DFT results

MACE-MPA-0 (machine-learned potential) predicts that Sr2NbZrO6 [I4/m] (remark: without LO-TO splitting) has a maximum zone-center phonon frequency (no LO-TO splitting) of 662 1/cm.

PET-OMat-S (machine-learned potential) predicts that cubic Fe4Co3Ni [#229] has a bulk modulus of 167 GPa.

PBE+D3(BJ) gives AlB5N6 [P-6m2] a volume of 10.2 Å³/atom.

PET-OMAD-S+D3(BJ) (machine-learned potential) gives monoclinic yttrium scandate [#10] ((001)-plane biaxial strain: +0.5%) a strain energy per atom of 0.265 meV atom⁻¹ and a mean in-plane normal stress in the tension-positive convention of 0.715 GPa.

PBE gives KRbCu2O3 [R-3m] a mean density of states in a window of roughly ±0.2 eV centred on E_F of 0.517 states/eV per atom, a polycrystalline shear modulus in the Voigt-Reuss-Hill approximation of 6.33 GPa, a VRH-averaged elastic modulus E of 17.24 GPa, an elastic constant C11 of 76.74 GPa, an elastic constant C12 of 58.96 GPa and an elastic constant C13 of -8.27 GPa.

revPBE gives hexagonal Na2LiAsO4 [#187] a minimum optical phonon frequency ω_min at the Γ point (imaginary modes negative) of 105.0 1/cm.

LDA gives InAlP2 [P3m1] (+1% uniaxial strain along [1-100]) a conduction-band effective mass of 0.37 m_e.

PBE predicts that L12 TaIr3 [#221] has a volume of 15.1 Å³/atom. Measurements on it find a volume of 14.67 Å³/atom (diffraction).